Computed values

crystal & symmetry & system & method & remark & result & lab value \\
\hline
YCoF6 & R-3 & - & MACE-MPA-0 (machine-learned potential) & - & elastic stiffness coefficient c44 9.87 GPa; Voigt-Reuss-Hill Poisson ratio ν_VRH -0.144; speed of sound (longitudinal, polycrystalline) 2.732 km s⁻¹; transverse acoustic velocity vT in polycrystalline form 2.050 km s⁻¹; elastic Debye temperature θD 254.8 K & - \\
BeZn4S4Te & R3m, no. 160 & [11-20] axis strained uniaxially by -3.6% & HSE & without LO-TO splitting & ω_max(Γ) 604 1/cm & - \\
ZrNi2As2 & I4/mmm, no. 139 & - & GGA-PBEsol & - & lowest zone-center optical phonon frequency (negative if imaginary) 113.8 1/cm & - \\
Fr6Te2SeS & P3, no. 143 & - & DD-RSH-CAM & - & calculated bandgap energy 3.13 eV & - \\
CaRh2B2 & Fddd, no. 70 & - & OFR2 & - & average DOS within approximately ±0.2 eV of the Fermi level 0.197 states/eV per atom & - \\
BiAlO2S & P4mm, no. 99 & - & r²SCAN+D3(BJ) & - & lowest zone-center optical phonon frequency (negative if imaginary) 132.2 1/cm; relative permittivity εr (electronic contribution, averaged over directions) 6.257; polarization-averaged long-wavelength refractive index 2.501; linear birefringence (e-ray index minus o-ray index) -0.400 & - \\
Ti3Cu4 & I4/mmm, no. 139 & - & GAM & - & ΔEf -0.03 eV atom⁻¹ & formation enthalpy = -68 kJ/mol (calorimetry) \\
CaV2O6 & C2/m, no. 12 & -1.5% biaxial strain parallel to (001) & r²SCAN & doubtful: two programs disagree under PBEsol & unit-cell edge length a 9.964 Å & CaV2O6 (C2/m): a = 10.063, b = 3.674, c = 7.04 Å (powder, synchrotron X-ray diffraction, on the paper's own axes) \\
Ni5PtB6 & Cm & - & PET-OMat-S (machine-learned potential) & - & lowest zone-center optical phonon frequency (negative if imaginary) 115.6 1/cm & - \\
NaLiAg2HfS4 & P-42m, no. 111 & - & r²SCAN & - & cell volume per atom 24.8 Å^3/atom & - \\
RbMgBi & P4/nmm, no. 129 & - & LDA & - & harmonic average of the effective mass of holes over crystal directions 0.385 mₑ; Hill shear modulus 13.29 GPa; modulus of elasticity (Hill average) 33.50 GPa; elastic stiffness coefficient c11 51.70 GPa; elastic stiffness coefficient c12 8.26 GPa & - \\
KSnFI2 & P21/m & -3% biaxial strain in the (001) plane & r²SCAN+D3(BJ) & - & cell volume per atom 30.8 Å^3/atom & - \\